According to r2SCAN, Al2Y6O (space group No. 225) has a bulk modulus −V(∂P/∂V) of 65.0 GPa.
At the r2SCAN level, InTiSbO6 (space group P-31c) shows a bulk modulus −V(∂P/∂V) of 170 GPa.
According to r2SCAN, RuMo4 (space group No. 12) has a bulk modulus −V(∂P/∂V) of 273 GPa.
At the r2SCAN level, LuCuO3 (space group Pnma) shows a bulk modulus −V(∂P/∂V) of 143 GPa.
According to r2SCAN, La5MgAg4 (space group P4/mmm) has a bulk modulus −V(∂P/∂V) of 48.1 GPa.
According to r2SCAN, SiO2 (silica) (space group No. 12) has a bulk modulus −V(∂P/∂V) of 39.4 GPa. Experimentally, SiO2 (rutile type, P42/mnm) has a bulk modulus of 306 GPa (single crystal, Brillouin scattering).
According to r2SCAN, AlCr5Nb6 (space group No. 71) has a bulk modulus −V(∂P/∂V) of 160 GPa.
At the r2SCAN level, ZnPt(CN)4 (space group P42/mcm) shows a bulk modulus −V(∂P/∂V) of 35.3 GPa.
At the r2SCAN+rVV10 level, Al2Cu2Bi2S3Cl8 (space group No. 176) shows a bulk modulus −V(∂P/∂V) of 23.9 GPa.
At the r2SCAN level, La4GaAl3 (space group Pmm2) shows a bulk modulus −V(∂P/∂V) of 44.5 GPa.
According to r2SCAN+rVV10, C7H12Li2O11S (space group No. 2) has a bulk modulus −V(∂P/∂V) of 25.9 GPa.
According to r2SCAN, BaSr2 (space group Pnma) has a bulk modulus −V(∂P/∂V) of 10.6 GPa.
According to r2SCAN, Na4MgS6C6N6 (space group No. 163) has a bulk modulus −V(∂P/∂V) of 13.5 GPa.
According to r2SCAN, Tb3O2(SeO3)2Cl (space group Pnma) has a bulk modulus −V(∂P/∂V) of 73.0 GPa.
At the r2SCAN level, HfZr2TiO (space group P4/mmm) shows a bulk modulus −V(∂P/∂V) of 139 GPa.
According to r2SCAN+U, Co4ZnO8 (space group No. 12) has a bulk modulus −V(∂P/∂V) of 107 GPa.